First-principles data

## Br1 Cl2 O1 Ta1 in C2/m, Se substitutional on Cl (2-fold site), 1 in 12
HSE06+D3(BJ) results
substitution energy: 2.46 eV

## Fe5 Ga1(110) slab in C2/m, 10.4 Å film
HSE06 hybrid DFT results
density of states within about 0.2 eV of the Fermi level: 0.333 states/eV per atom
spin polarisation near the Fermi level: -9.23 %
largest spin moment on one atom: 3.157 μB

## Al2 Eu1 Ga2 in I4/mmm
r2SCAN meta-GGA results
magnetic moment: 1.42 μB per atom
expt.: saturation moment per atom = 1.4 μB (tetragonal ordered BaAl4-type, Al on 4d and Ga on 4e, single crystal, 1.8 K, magnetisation isotherms up to 7 T)

## Cd2 S1 Se1(110) slab in I-42d, 8.4 Å film
GGA-PBEsol results
ionization energy: 5.85 eV

## pyrochlore manganese pyroantimonate, N substitutional on O (4-fold site), 1 in 28
GGA-PBEsol results
remark: not the ground state; doubtful: the moment doesn't fit the electron count, so bands are partly filled on this k-mesh
density of states within about 0.4 eV of the Fermi level: 0.146 states/eV per atom
spin polarisation near the Fermi level: 85.38 %
net spin moment of the cell: 38.64 μB
largest spin moment on one atom: 4.375 μB

## Co2As (dicobalt arsenide) in P-62m
GGA-PBEsol results
lattice constant a: 5.903 Å
lattice constant c: 3.472 Å
expt.: a = 6.066, c = 3.557 Å (Fe2P type)

## Mg2GeO4 (magnesium orthogermanate) in I4_1/amd, Ti substitutional on Ge, 1 in 4
GGA-PBEsol results
theoretical widest gap near the Fermi level: 3.540 eV
theoretical gap between filled and empty levels: 3.540 eV
expt.: Mg2GeO4 (spinel, Fd-3m): optical gap = 5.1 eV (film, spectroscopic ellipsometry)

## Bi4 Ca2 Mg1 Zn1 in I-4m2, neutral Ca monovacancy, 32-atom cell
r2SCAN+rVV10 results
remark: doubtful
density of states within about 0.4 eV of the Fermi level: 0.259 states/eV per atom

## As3 Mg4 P5 in P1
GLLB-SC results
remark: doubtful
hole mass (harmonic mean over directions): 1.018 m_e

## Ag3 Al3 Cu2 in P3m1, neutral Al monovacancy (next to 6 Ag and 6 Al), 32-atom cell, from the pure elements
HSE06 hybrid DFT results
remark: doubtful: it includes the strain energy of another functional's geometry
formation energy: 0.53 eV

## Cu1 Rh1 Sn1 Ti1 in F-43m, Zr substitutional on Ti, 1 in 8
TM results
remark: doubtful: it includes the strain energy of another functional's geometry
substitution energy: -0.25 eV

## Ir1 Sr1 Zn2 in R3m, Ba substitutional on Sr, 1 in 8
r2SCAN+SOC results
remark: doubtful: it includes the strain energy of another functional's geometry
substitution energy: 0.06 eV

## Ti4AlN3 in P63/mmc, W substituting for Al, 25% W
HSE06 hybrid DFT results
theoretical gap between filled and empty levels: 0.000 eV

## FrRb2TaTe4 in I-42m, neutral Ta vacancy, 32-atom cell
HSE06 hybrid DFT results
theoretical widest gap near the Fermi level: 0.890 eV
theoretical gap between filled and empty levels: 0.890 eV
net spin moment of the cell: 3 μB
largest spin moment on one atom: 0.491 μB

## antifluorite dimagnesium carbide
HSE06 hybrid DFT results
volume: 13.2 Å³ per atom

## Ge1 Pb3 Sc2 in Pm
optPBE-vdW results
density of states within about 0.4 eV of the Fermi level: 0.643 states/eV per atom
energy of mixing from ScGe2 and ScPb2 in the Cmcm structure: 62.52 meV/atom

## Cd1 Se2 Te1 Zn2(11-20) slab in P3m1, 8.4 Å film
Stillinger-Weber (force field) results
surface energy: 0.78 J/m²

## Ir2B3 in P63/mmc, neutral He interstitial, 70-atom cell
GGA-PBEsol results
remark: doubtful: the cells may differ in a second way, such as a distortion that only some of them made, so their differences needn't come from the stated change
density of states within about 0.4 eV of the Fermi level: 0.228 states/eV per atom

## Pb3 S2 Te1 in C2/c, In substitutional on Pb (site 1 of 2), 1 in 18
r2SCAN meta-GGA results
lattice constant a: 7.495 Å
lattice constant c: 7.609 Å
mean distance from the doped site to its 6 nearest neighbours: 2.995 Å
change in volume per atom: 0.413 %

## In4 Mg5 Pd4 in P-1, neutral Mg antisite on the In site, 26-atom cell
MS-B86bl results
remark: doubtful
density of states within about 0.4 eV of the Fermi level: 0.266 states/eV per atom

## In2 S1 Sc2(11-20) slab in R-3m, 5.2 Å film
EV93 results
work function: 3.21 eV

## Ca1 Pd2 Zn2(100) slab in I4/mmm, 8.2 Å film
BEEF-vdW results
density of states within about 0.2 eV of the Fermi level: 0.374 states/eV per atom

## Hf3 Se1 in Cmcm
r2SCAN+SOC results
density of states within about 0.4 eV of the Fermi level: 0.610 states/eV per atom

## CaAlSi in I41md, (100) surface, 6.3 Å film
r2SCAN meta-GGA results
work function: 3.77 eV

## Au1 Ge1 Hf4 N2 in P-6m2, As substitutional on Au, 1 in 4
TASK results
density of states within about 0.4 eV of the Fermi level: 0.324 states/eV per atom

## Bi2 Se2 Te1 in R3m, nanosheet, 1 layer
HISS results
remark: doubtful
ionization energy: 6.00 eV

## Pt1 Si1 Y1 in Pnma, neutral interstitial Y, 24-atom cell
HSE06 hybrid DFT results
density of states within about 0.4 eV of the Fermi level: 0.310 states/eV per atom

## La3 Nb1 O7 in Cmcm, Ir substitutional on Nb, 1 in 4
r2SCAN+D3(BJ) results
net spin moment of the cell: 2 μB
largest spin moment on one atom: 0.995 μB

## L12 Ni3Ge in Pm-3m, Nb substitutional on Ni, 1 in 24
HSE06 hybrid DFT results
density of states within about 0.4 eV of the Fermi level: 0.402 states/eV per atom

## Cd1 Co2 F6(11-20) slab in P-31m, 10.3 Å film
BLYP results
remark: doubtful: it includes the strain energy of another functional's geometry
surface energy: 0.46 J/m²

## Nb1 Ta2 W3(010) slab in Cmmm, 6.8 Å film
HSE06 hybrid DFT results
remark: doubtful: it includes the strain energy of another functional's geometry
surface energy: 3.22 J/m²

## BSe (boron monoselenide) in R3m, nanosheet, 2 layers
MACE-MPA-0+D3(BJ) (machine-learned potential) results
cleavage energy: 0.12 J/m²